DFT results

ordered Sb₂Se₁.₅Te₁.₅ (space group Pm), two-dimensional crystal, 1 ML by PBE+D3(BJ) -> theoretical Eg^dir 0.647 eV
BiSb3Te6 (space group Pm), sheet, 1 layer by PBEsol+D3 -> VBM depth below vacuum 5.1 eV
hexagonal MgCsCl₃ (space group P6₃/mmc), (11-20) surface, thickness t = 11.2 Å by PBE -> electron affinity 2.2 eV
NiCoSi₄ (space group P4/mmm), (101) surface, thickness t = 12.4 Å by PBEsol -> average DOS within approximately ±0.2 eV of the Fermi level 0.270 states/eV per atom
ordered PbS₀.₅Se₀.₂₅Te₀.₂₅ (space group C2/m) by r2SCAN -> formation energy per atom -0.6 eV per atom
ordered Hg₀.₆Zn₀.₄Se₀.₂Te₀.₈ (space group R3m), (11-20) surface, thickness t = 8.8 Å by MACE-MPA-0 (machine-learned potential) -> surface energy 0.1 J/m^2
Si5C (space group I-4m2), N substituting for C, 1 in 5 by BLYP -> average DOS within approximately ±0.4 eV of the Fermi level 0.107 states/eV per atom
AgNi (space group Pm-3m) by PBEsol -> total magnetic moment per atom 0.1 μB per atom
L12 Fe₃Ge, (111) surface, thickness t = 8.3 Å by PBE -> average DOS within approximately ±0.2 eV of the Fermi level 0.655 states/eV per atom, electron spin polarization in an energy window around EF -55.76 %, largest atomic spin magnetic moment 2.305 μ_B
Al2Cu (space group P-3m1) by r2SCAN -> volume per atom 14 A^3/atom; vs measured: Al2Cu (I4/mcm): volume = 14.96 Å³/atom (diffraction)
cubic Laves phase Ir₂Th, tantalum atom occupying a thorium lattice site, 1/8 substitution by TPSS -> average DOS within approximately ±0.4 eV of the Fermi level 0.881 states/eV per atom
In₃Lu (space group Pm-3m), (111) surface, thickness t = 5.2 Å by LDA -> surface energy 1.0 J/m^2
Ge5Si7 (space group P1), Sb substituting for Ge (site 5 of 5), 1 in 10 by PBE (remark: doubtful: it includes the strain energy of another functional's geometry) -> ΔE_sub 1.0 eV
Ge₂SbGaTeSe₄ (space group P3m1) by rVV10 -> formation energy per atom -0.2 eV per atom
SnSi₁₁ (space group Cm) by PBE (remark: doubtful: it includes the strain energy of another functional's geometry) -> formation energy per atom 0.1 eV per atom
rock-salt SrS (space group Fm-3m), (110) surface, 8.5 Å film by PBE -> VBM depth below vacuum 4.2 eV
ZrRuP (space group P31m), neutral P vacancy (next to 6 Ru and 3 Zr), 27-atom cell, from the pure elements by PBE (remark: doubtful: it includes the strain energy of another functional's geometry) -> formation energy E_f 2.3 eV
CdI2-type PdTe₂, neutral missing palladium atom, Te-rich limit, 27-atom supercell by MACE-MPA-0 (machine-learned potential) -> formation energy E_f 0.2 eV
CuAgBaO₂ (space group C2/c) by PBE (remark: doubtful) -> c-axis lattice parameter 6.512 Å
Al₆NiRu (space group P-6m2), neutral missing aluminum atom (next to 3 Ru), supercell size: 32 atoms by LDA -> average outward displacement of the defect's nearest neighbors -0.019 Å, largest atomic shift in the host crystal 0.098 Å
Sn₅Mn₆YGe (space group P-6m2) by MACE-MPA-0 (machine-learned potential) -> polycrystalline shear modulus in the Voigt-Reuss-Hill approximation 59.78 GPa, Young's modulus (Voigt–Reuss–Hill average) 139.8 GPa, ω_max(Γ) of the simulation cell 233.1 cm-1, energy relative to the composition-weighted average of YMn₆Sn₆ and YMn₆Ge₆ in their P6/mmm forms 30.43 meV atom⁻¹, ν_VRH 0.169, longitudinal wave velocity of the polycrystalline aggregate 4.398 km s⁻¹
hexagonal La₂O₂S, (11-20) surface, thickness t = 10.2 Å by PBEsol (remark: doubtful: it includes the strain energy of another functional's geometry) -> surface energy 1.0 J/m^2
ZnO (space group F-43m), (110) surface, thickness t = 9.7 Å by TPSS -> VBM depth below vacuum 5.8 eV; vs measured: ZnO (P63mc): ionisation energy = 7.82 eV (photothreshold)
ordered Cd₀.₄Zn₀.₆S (space group Cm), neutral missing sulfur atom (site 2 of 5), supercell size: 30 atoms by HSE06@PBE -> theoretical largest spacing between adjacent energy levels near the Fermi level 2.232 eV, theoretical E_gap (HOMO-LUMO) 2.232 eV